Formula, Symmetry, Case, expt., Method, Remark, Result
TiAl, P4/nmm, -, "TiAl (P4/mmm): band gap = 0 eV (metallic, no gap)", DFT (LDA), -, calculated band gap 0.00 eV
Pt₅S₄Se₆, P1, "V_{Pt}× center (site 1 of 5), 30-atom cell, μi = μi(pure element)", -, PET-OMAD-S (machine-learned potential), doubtful: it includes the strain energy of another functional's geometry, formation energy 3.24 eV
MoSeTe, P6₃mc, "two-dimensional (2D) nanosheet, 1L", -, MS2, doubtful, electron affinity 4.34 eV
SrMg2Bi2, P-3m1, "(11-20) surface, 4.8 Å film", -, DFT-PBEsol, -, ionization potential 4.43 eV
W2GeSi3, Amm2, "(010) surface, 4.6 Å film", -, DFT-PBE, -, mean distance to the nearest neighbour 2.571 Å; distance between the film's outermost nuclei 3.185 Å; shortest distance between two atoms 2.536 Å
VW2Ge3Si3, Cm, -, -, DFT-PBE, -, density of states within about 0.4 eV of the Fermi level 0.290 states/eV per atom
NiSc, P4/mmm, "Pt_{Ni} center, 12.5% Pt-doped, under +3% (001) epitaxial strain", -, WC, -, density of states within about 0.4 eV of the Fermi level 0.706 states/eV per atom
HfTe2, -, sheet, -, DFT-r2SCAN, -, electron affinity 4.74 eV
InGaAs₂, P3m1, -, -, DFT-r2SCAN, -, lattice constant a 4.151 Å; lattice constant c 6.864 Å; density 5.421 g/cm³; mean distance to the nearest neighbour 2.506 Å; shortest distance between two atoms 2.457 Å
GeSi₁₃, R3m, "V_{Si}× center (site 9 of 13), 42-site supercell", -, DFT-PBE, -, mean outward shift of the defect site's first shell of neighbours -0.255 Å; largest shift of a host atom 0.560 Å
GeSi₂C₂Sn, I4̄m2, "Sb_{Sn} center, 1 out of 5", -, AM05, doubtful: it includes the strain energy of another functional's geometry, substitution energy 1.08 eV
Sb₂Te₃, Pnma, -, "Sb2Te3 (R-3m): formation enthalpy = -13.9 kcal/mol, or -0.121 eV/atom (298 K, EMF)", r²SCAN+D3(BJ), doubtful: it includes the strain energy of another functional's geometry, formation energy -0.09 eV/atom
Ti2SSe3, P3m1, "W substituting for Ti (next to 6 Se), 1 in 8", -, DFT-PBE, -, density of states within about 0.4 eV of the Fermi level 0.523 states/eV per atom
Ni2B, I4/mcm, "(101) surface, 4.8 Å film", -, DFT-PBE, doubtful: it includes the strain energy of another functional's geometry, surface energy 2.40 J/m2
A15 V₃Ge, Pm3̄n, "Si_{Ge} center, 1 out of 8", -, DFT-PBEsol, -, density of states within about 0.4 eV of the Fermi level 1.264 states/eV per atom
wurtzite CdS, P6₃mc, "V_{Cd}× center, 36-site supercell", "undoped CdS (hexagonal, P63mc): band gap = 2.42 eV", DFT-PBE, "doubtful: the moment doesn't fit the electron count, so bands are partly filled on this k-mesh", calculated widest gap near the Fermi level 1.165 eV; calculated gap between filled and empty levels 0.000 eV
NiPt₇, P4/mmm, dopants on mutually distant sites, -, DFT-PBEsol, -, density of states within about 0.4 eV of the Fermi level 1.517 states/eV per atom; spin polarisation near the Fermi level -16.06 %; net spin moment of the cell 4.185 μB; largest spin moment on one atom 0.772 μB
ThGa, Pnma, -, -, DFT-PBEsol, -, density of states within about 0.4 eV of the Fermi level 0.870 states/eV per atom
Pb₂SnSe₂Te, I4/mmm, -, -, DFT (LDA), without LO-TO splitting, highest zone-center phonon 111 cm-1
VTiCN, R3m, "(11-20) surface, 7.3 Å film", -, DFT (LDA), -, mean distance to the nearest neighbour 1.945 Å; distance between the film's outermost nuclei 5.929 Å; shortest distance between two atoms 1.878 Å
La₂YS₃, Immm, -, -, PET-OMAD-S (machine-learned potential), -, volume 23.0 Å³/atom
WC-type NbN, P-6m2, "(11-20) surface, 8.9 Å film", NbN (phase not stated): work function = 3.92 eV, DFT-PBEsol, -, work function 4.13 eV
Ba₂TiRuO₆, Fm3̄m, "Ta_{Ti} center, 1 out of 4", -, HSE06+D3(BJ), -, net spin moment of the cell 7 μB; largest spin moment on one atom 1.159 μB
Ti₃Ta₃Al₂C₄, P3m1, "Hf_{Ti} center (site 2 of 3), x_Hf = 11.1%", -, DFT-PBE, -, density of states within about 0.4 eV of the Fermi level 0.315 states/eV per atom
SiC, P3m1, "B substituting for C (site 2 of 5), 1 in 20", -, PBE+D3(BJ), doubtful: it includes the strain energy of another functional's geometry, substitution energy 2.12 eV
Cd₄HgTe₅, I4̄, -, -, r²SCAN+D4, -, hole mass (harmonic mean over directions) 0.171 m_e
Ti₂TaVO₈, P1, -, -, LDA+U, -, largest spin moment on one atom 1.797 μB
CaNiZnP₂, I4̄m2, -, -, DFT-PBEsol, -, volume 15.5 Å³/atom
HfZrS4, C2/m, -, -, PBE+D3(BJ), -, volume 21.7 Å³/atom
NbMo2WSe8, Pmm2, -, -, rVV10, -, density of states within about 0.4 eV of the Fermi level 0.368 states/eV per atom; energy of mixing from NbW3Se8 and NbMo3Se8 in the Pmm2 structure -0.504 meV/atom
HfVO₄(010), Pc, thickness t = 9.9 Å, -, PW91, -, calculated band gap 0.16 eV
TiPtSi2, Pmn21, "(100) surface, 6.0 Å film", -, RPBE, -, work function 4.30 eV